DFT results

hcp Mg (P63/mmc) was studied in GGA-PBE (remark: without LO-TO splitting), where its maximum zone-center phonon frequency (no LO-TO splitting) equals 248 cm⁻¹. Experimentally, it has a highest zone-centre phonon of 7.23 THz, or 241 cm⁻¹ (hcp, 290 K, Γ3+ mode, from force-constant fit to measured phonon data). Within LAK, Sm2Mn3Sb4S12 (C2/m) (remark: in its own antiferromagnetic order; 4f moments left out) is found to have a total magnetic moment per atom of 0.00 μB per atom. Within B3LYP, SmNbO4 (C2/c) (remark: 4f levels left out) is found to have a computed band gap of 5.91 eV. As measured, it has a band gap of 4.95 eV (monoclinic fergusonite, powder, UV-vis diffuse reflectance). Within PBE+D3, Cs3Bi2Br9 (P-3m1) is found to have a mean atomic volume of 38.9 A^3/atom. When it is measured, the volume is 38.79 Å³/atom (diffraction). Within GGA-PBEsol, cubic gallium vanadium sulfide (GaV$_4$S$_8$) (F-43m, no. 216) is found to have a mean atomic volume of 16.5 A^3/atom. Measurements on GaV4S8 (F-43m) find a volume of 17.34 Å³/atom (diffraction). eulytine (bismuth orthosilicate) was studied in HSE06+D3, where its computed direct gap E$_g$^dir equals 5.46 eV. Experimentally, it has an optical gap of 4.35 eV (single crystal, transmission cut-off wavelength). NaCl-type indium(II) telluride was studied in MS2 (remark: the same as its TO mode, since it is a metal in this method), where its longitudinal optical phonon frequency at the Γ point equals 91.6 cm⁻¹. Within vdW-DF3-opt2, orthorhombic potassium triniobate (Cmcm, no. 63) is found to have a formation energy from the elements of -2.80 eV per atom. MgO (Fm-3m) was studied in r2SCANh (remark: of the electrons alone, at long wavelengths), where its refractive index (RI) equals 1.71 and its Δn equals 0.000. Experiment gives MgO (Fm-3m) a refractive index of 1.735 (periclase, at 589 nm). Within HSE06+D3, tetragonal stannic fluoride (I4/mmm, no. 139) is found to have a formation energy from the elements of -2.50 eV per atom. In experiments on SnF4 (I4/mmm), the formation enthalpy is -1188 kJ/mol (298.15 K). Within HSE06+D3, NaAsS2 (P21/c) is found to have a lattice constant a of 5.696 Å, a lattice parameter b of 10.990 Å, a unit-cell parameter c of 5.459 Å and a β of 93.75 °. Within BEEF-vdW, with its ensemble's spread, zinc monoselenide is found to have a formation energy from the elements of -0.72 eV per atom. When ZnSe (F-43m) is measured, the formation enthalpy is -170.3 kJ/mol. Within HSE, K2Zn(CN)4 (Fd-3m) is found to have a formation energy from the elements of -0.14 eV per atom. In experiments on K2Zn(CN)4 (Fd-3m), the formation enthalpy is -100 kJ/mol, or -0.09422 eV/atom (298 K). Within revPBE, HfB2O5 (P21/c) is found to have a shear modulus (isotropic average) of 127 GPa, an isotropic Young's modulus of 317 GPa, a Poisson's ratio of a randomly oriented polycrystal of 0.246, an elastic stiffness coefficient c$_{11}$ of 368 GPa, an elastic stiffness coefficient c$_{12}$ of 124 GPa and an elastic stiffness coefficient c$_{13}$ of 90.7 GPa. rock-salt lithium iodide was studied in r²SCAN, where its formation energy from the elements equals -1.37 eV per atom. Measurements on LiI (Fm-3m) find a formation enthalpy of -271.1 kJ/mol (NaCl type, 298 K). titanite (calcium titanosilicate) (C2/c, no. 15) was studied in revPBE, where its lattice constant a equals 6.734 Å, its lattice parameter b equals 8.808 Å, its unit-cell parameter c equals 7.179 Å and its β equals 114.24 °.